Formula	Symmetry	measured	Method	Result
GaGe₃As	No. 166	-	HSE06	calculated least direct gap 0.85 eV
V2MoO8	Cm	-	HSE06	calculated least direct gap 2.97 eV
Rb2PdC2	Pnnm	Rb2PdC2 (P-3m1): smallest direct gap = 2.77 eV (powder, diffuse reflectance)	HSE06	calculated least direct gap 2.51 eV
bromine trifluoride	No. 36	-	HSE06	calculated least direct gap 4.37 eV
Na6MgCH4I8	Imm2	-	HSE06	calculated least direct gap 3.49 eV
NiPtP₄	No. 14	-	HSE06	calculated least direct gap 0.89 eV
Ba₂OI₂	No. 72	-	HSE06	calculated least direct gap 4.27 eV
sodium aurate	No. 53	-	HSE06	calculated least direct gap 2.97 eV; density 7.69 g/cm³
LiAlBr4	I-4	-	HSE06	calculated least direct gap 5.97 eV
AlGeSe	No. 166	-	r2SCAN	calculated least direct gap 1.19 eV
CsKCl₂F₄	No. 166	-	HSE06	calculated least direct gap 5.43 eV; density 2.42 g/cm³
K₂Al₂As₂O₇	No. 164	-	HSE06	calculated least direct gap 5.72 eV